crystal	space group	method	result	observed
ScAlO3 perovskite	Pnma	r2SCAN's bands and phonons, by Fröhlich's formula	Fröhlich coupling α of the more strongly coupled carrier, with r2SCAN's phonons 5.1	-
WCaO4	I41/a	the RPA on the bulk modulus (on r2SCAN's orbitals)	bulk modulus by the RPA 79.8 GPa	bulk modulus = 77 GPa (scheelite, powder, high-pressure X-ray diffraction)
Cu4Na3S4	Pbam	r2SCAN	density 3.88 g/cm³; energy above competing phases -25 meV/atom; cohesive energy 3.54 eV/atom; states at Fermi level 0.29 per eV per atom	-
SrCa2O3	P-3m1	r2SCAN	bulk modulus 108 GPa	-